Formula & Space group & System & Method & Remark & Result & measured \\
\hline
Se & P3$_{1}$21, no. 152 & under biaxial strain of +2% in the (0001) plane & DFT (LDA) & - & mean atomic volume 24 Å³ per atom & unstrained Se (P3221): volume = 27.10 Å³/atom (diffraction) \\
ordered W$_{0.5}$Mo$_{0.5}$N & Imm2, no. 44 & - & SCAN & - & mean atomic volume 10 Å³ per atom & - \\
Al$_{4}$PN$_{3}$ & P$\bar{4}$3m, no. 215 & - & MACE-MPA-0 (machine-learned potential) & - & bulk modulus B$_{0}$ 153 GPa & - \\
Sn₄SSeTe₂ & Pm & - & DFT (LDA) & doubtful & CBM effective mass 0.21 m0 & - \\
B4N3P & P3m1 & - & PET-OMat-S (machine-learned potential) & - & formation energy per atom -0.7 eV per atom & - \\
HgMgAg$_{2}$As$_{2}$S$_{6}$ & P1, no. 1 & - & DFT (LDA) & - & hole effective mass (harmonic mean over directions) 0.687 m0 & - \\
face-centered tetragonal In & - & - & AM05+SOC & - & density of states N(E) averaged over approximately E$_{F}$ ± 0.2 eV 0.458 states/eV per atom; Fermi velocity averaged over the Fermi surface 14.63 10⁵ m/s & - \\
TiZrBa$_{2}$O$_{6}$ & Pmm2, no. 25 & +1.5% strain along the [001] axis, no transverse cell relaxation & DFT-PBEsol & doubtful & hole effective mass (harmonic mean over directions) 1.315 m0 & - \\